Compound & Space group & Case & Theory & Remark & Result & experimental value \\
\hline
ClH$_{2}$HgN & Pmma & +1% uniaxial strain along [010], other dimensions held & evGW@r2SCAN & - & computed energy band gap 5.46 eV & - \\
Al$_{2}$InN$_{3}$ & P3m1 & -2% uniaxial strain along [0001] & PET-OMat-S (machine-learned potential) & - & κ$_{l}$,avg (300 K) 73.70 W/(m·K); 300 K lattice thermal conductivity (LTC) transverse to the c axis 88.29 W/(m·K); c-axis lattice thermal conductivity at room temperature 44.54 W/(m·K); mean phonon thermal conductivity κ$_{ph}$ at room temperature, excluding phonon-isotope scattering 74.17 W/(m·K) & - \\
AlBGa$_{2}$Sb$_{4}$ & P3m1 & +2% biaxial strain in the (0001) plane, other dimensions held & DFT (PBEsol) & - & density of states N(E) averaged over approximately E$_{F}$ ± 0.2 eV 0.058 states/eV per atom; ΔE vs. the undeformed cell 8.692 meV per atom; average in-plane stress (σ$_{xx}$ + σ$_{yy}$)/2 (tensile > 0) 2.559 GPa & - \\
F$_{6}$LiV & C2/m & - & DFT (PBEsol) & - & atomic volume 13.5 Å³ per atom & - \\
vanadium tetraphosphide & C2/c & - & r2SCAN meta-GGA & - & atomic volume 15.7 Å³ per atom & - \\
O$_{6}$RuSrTe & P312 & - & optB88-vdW & - & largest local magnetic moment (spin contribution) 1.468 μ_B & - \\
BiCdCs & P4/nmm & - & SevenNet-0 (machine-learned potential) & doubtful: it relaxed to a cell whose proportions differ from the given one's by over 8%; without LO-TO splitting & highest-frequency Γ mode without LO–TO splitting 101 cm⁻¹ & - \\
CaMg$_{2}$P$_{2}$ & P$\bar{3}$m1 & - & DFT (PBEsol) & - & atomic volume 21.2 Å³ per atom & - \\
aluminium antimonide & P6$_{3}$/mmc & -2% biaxial strain in the (0001) plane & r2SCAN meta-GGA & without LO-TO splitting & highest-frequency Γ mode without LO–TO splitting 253 cm⁻¹ & unstrained AlSb (F-43m): highest zone-centre phonon 319 cm⁻¹ (infrared reststrahlen reflectivity) \\
CPd$_{2}$V$_{2}$ & R$\bar{3}$m & - & DFT (PBEsol) & - & density of states N(E) averaged over approximately E$_{F}$ ± 0.2 eV 1.003 states/eV per atom; polycrystalline shear modulus in the Voigt-Reuss-Hill approximation 83.13 GPa; Young's modulus (Voigt–Reuss–Hill average) 220.9 GPa; stiffness matrix element C11 325.2 GPa; stiffness matrix element C12 153.3 GPa; stiffness matrix element C13 149.9 GPa & - \\
wurtzite cadmium(II) telluride & P6$_{3}$mc & - & DFT (PBEsol) & doubtful & static dielectric constant κ 11.6 & CdTe (zincblende, F-43m): static permittivity 10.2 (300 K) \\
Ag$_{2}$CaSiTe$_{4}$ & I$\bar{4}$2m & - & DD-RSH-CAM & - & computed energy band gap 2.14 eV & - \\
AlKS$_{2}$ & C2 & - & DFT (PBEsol) & - & atomic volume 29.7 Å³ per atom & - \\
CaLa$_{2}$NSi & P4/mmm & - & HISS & - & computed energy band gap 0.00 eV & - \\
PdPtSi$_{2}$Zr$_{2}$ & P$\bar{6}$m2 & - & DFT (PBEsol) & - & basal-plane ρλ 22.08 10⁻¹⁶ Ω m²; product of resistivity and electron mean free path along the c direction 14.90 10⁻¹⁶ Ω m²; ν (Hill average) 0.346; v$_{L}$ (polycrystal) 4.883 km s⁻¹; polycrystalline shear wave velocity 2.370 km s⁻¹; θ$_{D}$ from the mean sound velocity 310.6 K & - \\
Ca$_{2}$CuZn$_{3}$ & R$\bar{3}$m & - & MACE-MPA-0 (machine-learned potential) & - & bulk modulus 51 GPa & - \\